| formula | symmetry | case | method | remark | result | expt. |
|---|---|---|---|---|---|---|
| AlB5N6 | P-6m2 | - | RPBE+D3 | - | computed E_gap 2.4 eV | - |
| NbReS2Se2 | #187 | -2% uniaxial strain along [1-100] | rev-vdW-DF2 | - | density of states within about 0.2 eV of the Fermi energy 0.758 states/eV per atom; strain energy per atom 2.845 meV atom⁻¹; σ (uniaxial, tension positive) -1.994 GPa | - |
| ordered CuGa0.5Al0.5O2 | #164 | +1% uniaxial strain along [11-20], other dimensions held | revTPSS | doubtful | hole conductivity effective mass (directional harmonic mean) 2.985 mₑ | - |
| MgB2Si2 | #58 | - | DFT-r2SCAN | - | atomic volume 14 Å³/atom | - |
| beta-Sn3N4 | #176 | - | PET-OMat-S (machine-learned potential) | - | single-crystal elastic constant C44 17.40 GPa | - |
| Bi5SbSe6 | P3m1 | - | r2SCAN+rVV10 | doubtful: it includes the strain energy of another functional's geometry | E_form -0.3 eV atom⁻¹ | - |
| ordered Mg0.5Cd0.5I1.25Cl0.75 | - | ultrathin sheet, +4% biaxial strain in its plane | DFT-HSE06 | - | ionization potential 7.0 eV | - |
| Pb7S5Te2 | #12 | +0.75% uniaxial strain along [010] | DFT-PBEsol | - | length of lattice vector a 14.16 Å; unit-cell parameter b 4.321 Å; c 12.82 Å; mass per unit volume 7.948 g/cm^3; average nearest-neighbor distance ⟨dNN⟩ 2.967 Å; shortest S–X distance (X in the first shell) 2.915 Å | - |
| BaPbTi2O6 | P4/mmm | - | RPBE | doubtful | electron band mass 0.67 mₑ | - |
| GaS | - | sheet | DFT-PBE | - | ionization potential 6.2 eV | - |
| zinc-blende SnC | F-43m | - | PET-OMat-S (machine-learned potential) | - | bulk modulus K 119 GPa | - |
| half-Heusler YPtSb | - | - | SevenNet-l3i5 (machine-learned potential) | - | Voigt–Reuss–Hill shear modulus 37.52 GPa; Hill-averaged Young's modulus 100.0 GPa; single-crystal elastic constant C11 147.0 GPa; single-crystal elastic constant C12 76.02 GPa; single-crystal elastic constant C44 38.93 GPa; Poisson's ratio (Hill) 0.333 | - |
| ZnGeO2 | C2/m | at 3 GPa | optB88-vdW | - | atomic volume 12 Å³/atom | - |
| CdS | #216 | on the lattice of CdSe | DFT-PBE | - | average nearest-neighbor distance ⟨dNN⟩ 2.683 Å; mean bond length between the S site and its 4 nearest neighbours 2.683 Å | - |
| PbSnSeTe | #123 | +1.2% biaxial strain in the (001) plane | WC | - | atomic volume 31 Å³/atom | - |
| Fe2CoNiB4 | #6 | -0.5% biaxial strain in the (100) plane | DFT-PBEsol | - | magnetic moment 0.1 μB/atom | - |
| LaPt5 | P6/mmm | - | LAK | - | atomic volume 19 Å³/atom | volume = 18.42 Å³/atom (diffraction) |
| Rb2Cd3NiF10 | #2 | - | PBE+U | - | maximum local spin moment 1.840 μ_B | - |
| W2MoN3 | #156 | +1% biaxial strain in the (0001) plane | PET-MAD-S 1.6 (machine-learned potential) | - | atomic volume 12 Å³/atom | - |
| FeSn2 | #123 | - | DFT-PBE | - | mass per unit volume 7.852 g/cm^3; average nearest-neighbor distance ⟨dNN⟩ 2.752 Å; length of lattice vector a 3.187 Å; c 6.107 Å; mean bond length between the Sn site and its 5 nearest neighbours 2.791 Å | - |
| ordered Zr0.5Ti0.5Si | #11 | - | DFT-PBEsol | - | density of states within about 0.2 eV of the Fermi energy 0.296 states/eV per atom | - |
| Li3SrAlTe4 | P-43m | -2% biaxial strain in the (001) plane | DFT-r2SCAN | - | electron band mass 0.34 mₑ | - |
| Sc2O3 | #148 | - | DFT-PBE | doubtful: it includes the strain energy of another functional's geometry | total-energy difference E − E_Pna21 4.66 meV atom⁻¹ | - |
| In2SeS | Pmn21 | - | DFT-PBEsol | - | lowest zone-center optical phonon frequency (negative if imaginary) 37.01 cm-1; average ε∞ 12.19; mean long-wavelength refractive index 3.491 | - |